Computed values

Within DFT (PBE), TiNbVSi6 in P2 is found to have a mean Ti-site bond distance (CN = 10) of 2.663 Å. zinc-blende HgSe in F-43m was studied in PBE+U, where its V/N equals 30.8 Å³ per atom. When it is measured, the volume is 28.07 Å³/atom (diffraction). Hf3NiSi4 in Pm (+0.75% isotropic strain within the (010) plane) was studied in PET-OMat-S (machine-learned potential), where its V/N equals 16.4 Å³ per atom. L12 CrPt3 in Pm-3m was studied in DFT-LDA, where its V/N equals 14.1 Å³ per atom. When CrPt3 (Pm-3m) is measured, the volume is 14.52 Å³/atom (diffraction). PbSTeZn in R3m was studied in DFT (PBEsol), where its wavenumber of the lowest-lying optical phonon at the Brillouin zone centre (negative if imaginary) equals 40.99 1/cm. cubic BaZrO3 in Pm-3m was studied in DFT (PBEsol), where its V/N equals 14.7 Å³ per atom. Experimentally, it has a volume of 14.73 Å³/atom (diffraction). Within r2SCAN meta-GGA, MoP in P63/mmc (+3% biaxial strain in the (10-10) plane, other dimensions held) is found to have a DOS near E_F (about ±0.2 eV) of 0.433 states/eV per atom. ordered Co2Hf0.5Zr0.5Ni2 in Cmmm was studied in DFT (PBE), where its net spin moment equals 0.60 μ_B/atom. Within DFT (PBE), Mo2W5 in Fmmm (+3% isotropic strain within the (001) plane) is found to have a V/N of 16.6 Å³ per atom. InGaAlSb3 in Cm was studied in r2SCAN meta-GGA, where its mean Sb-site bond distance (CN = 4) equals 2.725 Å. ordered Cd0.5Zn0.5O in R3m was studied in DFT (PBEsol), where its wavenumber of the lowest-lying optical phonon at the Brillouin zone centre (negative if imaginary) equals 60.95 1/cm. ordered Hf0.5Zr0.5NbO4 in P422 was studied in DFT (PBE), where its calculated density equals 7.231 g/cm³, its mean NN distance equals 2.015 Å, its cell length a equals 5.134 Å, its cell parameter along the c axis equals 5.084 Å and its mean Nb-site bond distance (CN = 4) equals 1.976 Å. Within DFT (PBE), ordered BaZr0.5Hf0.5O3 in P4/mmm is found to have a calculated density of 7.091 g/cm³, a mean NN distance of 2.280 Å, a cell length a of 4.216 Å, a cell parameter along the c axis of 8.434 Å and a mean Hf-site bond distance (CN = 6) of 2.106 Å. CGeSi2 in P-4m2 (+2% equibiaxial strain in (001), other strain components zero) was studied in DFT (PBE), where its wavenumber of the lowest-lying optical phonon at the Brillouin zone centre (negative if imaginary) equals 153.5 1/cm. Within LAK, Ta2NbN3 in P-6m2 is found to have a DOS near E_F (about ±0.2 eV) of 0.031 states/eV per atom. Within MACE-MPA-0+D3(BJ) (machine-learned potential), ordered In0.75Ga0.25P in P-43m is found to have a V/N of 24.5 Å³ per atom. MgHfO3 in Pnma was studied in MACE-MPA-0 (machine-learned potential) (remark: without LO-TO splitting), where its top zone-centre optical mode equals 747 1/cm. Within GW (G₀W₀@PBE), BiNaO6Zr2 in P4mm (cell parameters taken from NaBiTi2O6) is found to have a computed energy gap of 3.66 eV. Within DFT-LDA, KNbO3 in P4mm (-0.75% uniaxial strain along [110]) (remark: doubtful) is found to have a directionally averaged hole effective mass (harmonic mean) of 1.478 m0. Cd2SeTe2Zn in P3m1 (+0.8% isotropic strain within the (10-10) plane) was studied in DFT (PBEsol), where its cell parameter along the c axis equals 21.81 Å, its calculated density equals 5.702 g/cm³, its mean NN distance equals 2.650 Å, its shortest center-to-vertex distance in the Cd coordination polyhedron equals 2.639 Å, its longest Cd bond length in the first coordination shell equals 2.820 Å and its strain perpendicular to the (10-10) plane equals -0.813 %. Within HSE06 hybrid DFT, Be4La2YScO10 in P1 (-3% uniaxial strain along [001]) is found to have a computed minimum direct band gap of 6.107 eV. Within DFT (PBEsol), LuO3Sc in P3m1 (-3% strain applied along the [1-100] axis) is found to have a cell length a of 3.401 Å, a cell parameter along the c axis of 5.625 Å, a calculated density of 7.685 g/cm³, a mean NN distance of 2.114 Å, a shortest center-to-vertex distance in the Sc coordination polyhedron of 2.041 Å and a longest Sc bond length in the first coordination shell of 2.102 Å. Within DFT (PBEsol), ordered Hg0.25Cd0.75S0.5Se0.5 in P3m1 is found to have a calculated density of 5.914 g/cm³, a mean NN distance of 2.567 Å, a cell length a of 4.225 Å, a cell parameter along the c axis of 13.80 Å and a mean Cd-site bond distance (CN = 4) of 2.588 Å. ordered Sn0.25Ge0.5Si0.25O2 in C2/m (+0.5% strain applied along the [001] axis) was studied in HSE06@PBE, where its computed minimum direct band gap equals 3.707 eV.